First-principles data

compound; symmetry; case; theory; result; measured
triclinic AgCu3Al4Te8; P1; -; HSE06 with spin-orbit coupling where it matters, at 300 K; valence-band DOS effective mass m_d* from HSE06 0.51 m_e; -
cubic OsAl; Pm-3m; (310) facet; r²SCAN+rVV10; vacuum work function 4.45 eV; -
hexagonal Lu2CTe; P63/mmc; -; HSE06; computed energy gap 0.00 eV; -
orthorhombic zirconium tetrachloride; Pca21; -; r²SCAN+rVV10; volume 27.1 Å³ per atom; ZrCl4 (P2/c): volume 27.82 Å³/atom (diffraction)